Simulation summary

Cd-Ga compound CdGa2 (space group I4/mmm) by PBEsol → elastic stiffness constant C44 10.58 GPa, Voigt-Reuss-Hill Poisson ratio ν_VRH 0.425, speed of sound (longitudinal, polycrystalline) 3.103 km s⁻¹, transverse wave speed cT in a polycrystalline solid 1.120 km s⁻¹, Debye temperature (elastic) 141.8 K
Ta-Rh-Cu-Ni compound TaRhCu2Ni2 (space group Imm2) by PBEsol → D(E) averaged from about 0.2 eV below to about 0.2 eV above EF 0.670 states/eV per atom, Hill shear modulus 108.2 GPa, Young's modulus (Voigt–Reuss–Hill average) 282.1 GPa, Voigt-Reuss-Hill Poisson ratio ν_VRH 0.304, speed of sound (longitudinal, polycrystalline) 5.640 km s⁻¹, transverse wave speed cT in a polycrystalline solid 2.993 km s⁻¹
TaPd2In (space group P4/mmm) by v2-sregTM → calculated band-gap energy 0.00 eV
Li12As2BiP (space group Imm2), -3.6% [010] uniaxial strain by PBEsol → volume per atom 16.2 Å^3/atom
Xe (space group Im-3m), at 1.5 GPa by HISS → threshold energy for strong absorption (10 per micrometer) 8.666 eV, optical reflectivity at a wavelength of 589 nm 5.721 %, real part of the complex refractive index at 589 nm 1.629, imaginary part of the refractive index at 589 nm 0.000, real part of the complex refractive index at 193 nm 1.836, imaginary part of the refractive index at 193 nm 0.000 [measured: Xe (solid, Fm-3m) at ambient pressure: refractive index 1.443 (at 546.1 nm, solid at the triple point)]
Si3Ge6C (space group R3m), -1% uniaxial strain along [0001] by GFN1-xTB (tight binding) → D(E) averaged from about 0.2 eV below to about 0.2 eV above EF 0.112 states/eV per atom
NpH2 (space group Fm-3m) by MACE-MPA-0 (machine-learned potential) (remark: not the ground state) → volume per atom 12.1 Å^3/atom
barium lanthanum rhodium oxide Ba2LaRhO6 (space group C2/m) by r²SCAN → magnetic moment per atom 0.20 μ_B/atom
C6H11NO2 (space group P-1) by r2SCAN+D3(BJ) → volume per atom 7.5 Å^3/atom [measured: volume 8.07 Å³/atom (293 K, diffraction)]
Zr3PtNiAgAl3 (space group P-62m) by LDA (remark: doubtful: it includes the strain energy of another functional's geometry) → E_f -0.69 eV/atom
Ag-Ni-Cu-Al compound AgNiCuAl (space group Pmmm) by PET-OMat-S (machine-learned potential) → E_f -0.16 eV/atom
strontium zirconium palladium oxide Sr2ZrPdO6 (space group P4/mmm), 33% unlike-species pairs, P4/mmm ordering by mBEEF (remark: doubtful: it includes the strain energy of another functional's geometry) → total energy with respect to the Fm-3m-ordered phase 82.15 meV/atom